* La4YIn5(110) slab in P4/mmm, no. 123, 8.1-Å-thick slab: r2SCAN+D3(BJ)+SOC (remark: doubtful: it includes the strain energy of another functional's geometry) surface energy γ 1.05 J/m²
* AuTeSe in P2/c, no. 13: mBEEF density of states N(E) averaged over approximately EF ± 0.4 eV 0.314 states/eV per atom
* La3AlS6 in R3, no. 146: OFR2 mixing enthalpy with respect to R-3c La2S3 and R-3c Al2S3 66.36 meV/atom
* Ti7TaC4 in R3m, no. 160, neutral C monovacancy (VC) (next to 6 Ti), 24-atom supercell: HSEsol density of states N(E) averaged over approximately EF ± 0.4 eV 0.484 states/eV per atom
* ScHfN2 in P63/mmc, no. 194, C-on-N substitution (CN), 1 in every 16 substituted: HSE density of states N(E) averaged over approximately EF ± 0.4 eV 0.210 states/eV per atom
* NiAs-type ScTe, Mn-on-Sc substitution (MnSc), 1 in every 18 substituted: GGA-PBEsol (remark: doubtful) net spin magnetisation per cell 3.47 μ_B
* MnN in I4/m, no. 87: DFT-LDA (remark: doubtful: it includes the strain energy of another functional's geometry) formation energy per atom -0.66 eV/atom
* Mg2HfPd9 in P4/mmm, no. 123, Cd-on-Mg substitution (CdMg), 1 in every 4 substituted: r2SCAN+SOC density of states N(E) averaged over approximately EF ± 0.4 eV 0.744 states/eV per atom
* SrBiO3 in R-3, no. 148: r²SCAN atomic volume 15.7 A^3/atom; vs experiment: SrBiO3 (P21/c): volume 15.38 Å³/atom (diffraction)
* NbMoSn2S8 in Pmm2, no. 25, Ga-on-Sn substitution (GaSn) (site 2 of 2), 1 in every 4 substituted: HSE density of states N(E) averaged over approximately EF ± 0.4 eV 0.383 states/eV per atom
* K4NiPdTe4 in C2/m, no. 12: GGA-PBEsol (remark: doubtful) hole effective mass (harmonic mean over directions) 0.470 mₑ
* LaSO(110) slab in Cmce, no. 64, 5.4-Å-thick slab: HSE06@PBE computed lowest direct bandgap 3.270 eV
* InGaSe3 in Cc, no. 9, neutral Se monovacancy (VSe) (next to 1 Ga and 1 In), 30-atom supercell, elemental reference states: DFT-LDA (remark: doubtful: it includes the strain energy of another functional's geometry) E_f 1.42 eV
* LaYGa2 in P4/mmm, (110) surface, 5.1 Å film: PET-OMat-S (machine-learned potential) surface energy γ 0.85 J/m²
* Bi2TeSeS in C2/m, no. 12: SCAN+rVV10 (remark: doubtful: it includes the strain energy of another functional's geometry) formation energy per atom -0.28 eV/atom
* Th3P4-type La3Se4, Br-on-Se substitution (BrSe), 1 in every 16 substituted: r2SCAN+SOC density of states N(E) averaged over approximately EF ± 0.4 eV 0.693 states/eV per atom